| Compound | Space group | Case | Method | Remark | Result | experiment |
|---|---|---|---|---|---|---|
| ReIrCu2N6 | R-3 | at 16 GPa | DFT (PBEsol) | - | unit-cell parameter a 5.012 Å; lattice constant c 13.17 Å; ρ 10.25 g/cm³; average nearest-neighbour interatomic distance 1.909 Å; shortest Re–X distance (X in the first shell) 1.951 Å; longest Re bond length in the first coordination shell 1.951 Å | - |
| Pt2Ta2SSe7 | Pm | (001)-plane biaxial strain: +2.25% | PBE+D3(BJ) | - | unit-cell parameter a 6.174 Å; b 3.629 Å; lattice constant c 11.29 Å; ρ 8.775 g/cm³; average nearest-neighbour interatomic distance 2.508 Å; shortest Pt–X distance (X in the first shell) 2.401 Å | - |
| B2 CoAl | Pm-3m | at 15 GPa | DFT (PBE) | - | unit-cell parameter a 2.784 Å; ρ 6.613 g/cm³; average nearest-neighbour interatomic distance 2.411 Å; shortest Co–X distance (X in the first shell) 2.411 Å; longest Co bond length in the first coordination shell 2.411 Å; relative volume change -6.924 % | CoAl (Pm-3m) at ambient pressure: a = 2.86 Å; CoAl (Pm-3m) at ambient pressure: density 6.07 g/cm³ (pycnometric) |
| Ga7Ni3Pr2Si2 | Cmcm | - | DFT (PBE) | - | unit-cell parameter a 12.92 Å; b 7.518 Å; lattice constant c 9.657 Å | - |
| AlGaInN3 | Cc | uniaxial [010] strain of -0.8% | DFT (PBE) | - | unit-cell parameter a 9.959 Å; b 5.674 Å; lattice constant c 5.337 Å; ρ 5.585 g/cm³; average nearest-neighbour interatomic distance 1.958 Å; shortest Ga–X distance (X in the first shell) 1.968 Å | - |
| NbFeBa2O6 | P4/mmm | P4/mmm chemical order, 33% hetero-pairs | DFT (PBEsol) | not the ground state | unit-cell parameter a 3.985 Å; lattice constant c 8.202 Å; ρ 6.622 g/cm³; average nearest-neighbour interatomic distance 2.132 Å | - |
| Heusler MnCo2Si | Fm-3m | - | DFT (PBEsol) | - | unit-cell parameter a 5.577 Å; ρ 7.694 g/cm³; average nearest-neighbour interatomic distance 2.415 Å | a = 5.646 Å (powder X-ray diffraction) |
| inverse perovskite AlSc3C | - | - | DFT (PBE) | - | unit-cell parameter a 4.505 Å; ρ 3.159 g/cm³; average nearest-neighbour interatomic distance 2.439 Å | a = 4.48 Å (perovskite) |
| FeTiH2 | Cmmm | - | DFT (PBE) | - | unit-cell parameter a 6.132 Å; b 7.025 Å; lattice constant c 2.776 Å; ρ 5.873 g/cm³; average nearest-neighbour interatomic distance 1.845 Å; shortest H–X distance (X in the first shell) 1.778 Å | FeTiH2 (phase not stated): density 5.47 g/cm³ |
| TaBaO3 | Pm-3m | (111)-plane biaxial strain: +1% | DFT (r2SCAN) | - | unit-cell parameter a 4.111 Å; ρ 8.759 g/cm³; average nearest-neighbour interatomic distance 2.222 Å; shortest Ta–X distance (X in the first shell) 2.055 Å; longest Ta bond length in the first coordination shell 2.055 Å; out-of-plane strain ε⊥ for the (111) orientation -0.914 % | - |
| θ-Ni2Si | P6_3/mmc | - | DFT (PBEsol) | - | unit-cell parameter a 3.870 Å; lattice constant c 4.914 Å; ρ 7.579 g/cm³; average nearest-neighbour interatomic distance 2.309 Å | a = 3.797, c = 4.898 Å (NiAs type), density 7.88 g/cm³ (θ, hexagonal, X-ray) |
| Ni2Pd2GeSi3 | Pm | (001)-plane biaxial strain: +1.5% | DFT (PBEsol) | - | unit-cell parameter a 5.489 Å; b 3.458 Å; lattice constant c 5.789 Å; ρ 7.362 g/cm³; average nearest-neighbour interatomic distance 2.353 Å; shortest Ge–X distance (X in the first shell) 2.337 Å | - |
| Ni3PtSi4 | R3 | - | DFT (LDA) | - | unit-cell parameter a 6.469 Å; lattice constant c 7.834 Å; ρ 8.484 g/cm³; average nearest-neighbour interatomic distance 2.345 Å; shortest Si–X distance (X in the first shell) 2.323 Å; longest Si bond length in the first coordination shell 2.993 Å | - |
| C5SnN8 | I-4 | at 9 GPa | DFT (PBEsol) | - | unit-cell parameter a 6.446 Å; lattice constant c 5.527 Å; ρ 4.206 g/cm³; average nearest-neighbour interatomic distance 1.381 Å; shortest Sn–X distance (X in the first shell) 2.014 Å; longest Sn bond length in the first coordination shell 2.014 Å | - |
| InGaPSb | Pmm2 | (001)-plane biaxial strain: -2% | DFT (PBE) | - | unit-cell parameter a 4.168 Å; b 4.230 Å; lattice constant c 6.235 Å; ρ 5.094 g/cm³; average nearest-neighbour interatomic distance 2.537 Å; shortest Ga–X distance (X in the first shell) 2.459 Å | - |
| ordered Ge0.5Si2.5N4 | Pm | (001)-plane biaxial strain: -1.5% | DFT (PBEsol) | - | unit-cell parameter a 7.563 Å; b 2.895 Å; lattice constant c 7.740 Å; ρ 3.649 g/cm³; average nearest-neighbour interatomic distance 1.733 Å; shortest N–X distance (X in the first shell) 1.719 Å | - |